Li₄PdAl₃ [P-4m2, No. 115] was studied in derived from VASP (r2SCAN) and from the RPA on formation and cohesion (on r2SCAN's orbitals), where its absolute deviation of the functional's formation energy E_f from the RPA value equals 0.004 eV/atom.

Within r2SCAN+rVV10, the InSnF₃ (111) surface [Cm, No. 8] (remark: perhaps lowered by a distortion) is found to have a γ_surf of 0.3 J/m².

Ca₃Mg₂Fe(CO₃)₆ [P-1, No. 2] was studied in DFT-r2SCAN, where its mass density equals 3.02 g/cc, its energy relative to competing phases equals 4 meV per atom and its energy of cohesion equals 5.90 eV/atom.

Within DFT-r2SCAN, the (10-10) surface of covellite CuS [P63/mmc] is found to have a work function of 5.2 eV.

Within DFT-r2SCAN, Zr₃P [Cmcm, No. 63] is found to have a mass density of 6.32 g/cc, an energy of cohesion of 6.03 eV/atom and a DOS at the Fermi level of 0.746 per eV per atom.

Within DFT-r2SCAN, NaYO₂ (sodium yttrium oxide) [R-3m, No. 166] is found to have a ΔEf of -3.1 eV/atom.

Within r2SCAN+rVV10, the (311) surface of Bi2GeO5 [Cmc21] is found to have a γ_surf of 1.0 J/m².

Fe₇Ti₅O₁₈ [P1, No. 1] was studied in r2SCAN+U, where its ΔEf equals -2.4 eV/atom.

α-strontium manganese trioxide [P6₃/mmc, No. 194] was studied in r2SCAN+U, where its average volume per atom equals 12 Å³ per atom. As measured, it has a volume of 11.64 Å³/atom (diffraction).

Within r2SCAN+rVV10, a (112) slab of AuCl (aurous chloride) [I4₁/amd, No. 141] is found to have a γ_surf of 0.3 J/m².

Within DFT-r2SCAN, Sc6Ni2Si [P-62m] is found to have an average volume per atom of 19 Å³ per atom.

MnFe₃Al₄ [P4/mmm, No. 123] was studied in DFT-r2SCAN, where its ΔEf equals -0.3 eV/atom.

Within DFT-r2SCAN, Sc₂CuSi₃ [Fmmm, No. 69] is found to have a net spin moment of 0.0 Bohr magnetons per atom.

Within the RPA on formation and cohesion (on r2SCAN's orbitals), TlSr₂CaCu₂O₇ [P4/mmm, No. 123] is found to have an atomisation energy per atom within the random phase approximation (RPA) of 4.20 eV/atom and a formation energy E_f at the RPA level of -1.85 eV/atom.

Mn₅Ni₈Sn₃ [R-3m, No. 166] was studied in DFT-r2SCAN, where its bulk modulus equals 150 GPa.

ErCoSi [Pnma, No. 62] was studied in DFT-r2SCAN, where its mass density equals 8.69 g/cc, its energy relative to competing phases equals 25 meV per atom and its DOS at the Fermi level equals 0.65 per eV per atom.

Within r2SCAN+U, Fe5(PO4)4 [P-1] is found to have a ΔEf of -2.1 eV/atom.

AgCoPO₄ [P-1, No. 2] was studied in derived from the RPA on the spins' coupling (on r2SCAN+U's orbitals) (remark: too small to rank the orders), where its EFM − E_AFM for the lowest antiparallel configuration (RPA) equals 2.4 meV per magnetic atom.

Within the RPA on formation and cohesion (on r2SCAN's orbitals), LaCu₃Ru₄O₁₂ [Im-3, No. 204] is found to have a formation energy E_f at the RPA level of -1.27 eV/atom.

Te3Se [C2/m] was studied in r2SCAN+rVV10, where its mass density equals 6.48 g/cc, its energy relative to competing phases equals 98 meV per atom, its energy of cohesion equals 2.47 eV/atom and its DOS at the Fermi level equals 0.51 per eV per atom.

Within r2SCAN+U, MnGa₂F₆ [C2/c, No. 15] is found to have a ΔEf of -2.7 eV/atom.

LiCa₂ [P4/nmm, No. 129] was studied in DFT-r2SCAN, where its mass density equals 1.34 g/cc, its energy relative to competing phases equals 18 meV per atom, its energy of cohesion equals 1.91 eV/atom and its DOS at the Fermi level equals 0.96 per eV per atom.

Within DFT-HSE06, Ca₂H₃Br [P-3m1, No. 164] is found to have a theoretical minimum direct band gap of 2.84 eV.

Within DFT-r2SCAN, rhombohedral perovskite PrNiO₃ (remark: 4f moments left out) is found to have a net spin moment of 0.2 Bohr magnetons per atom.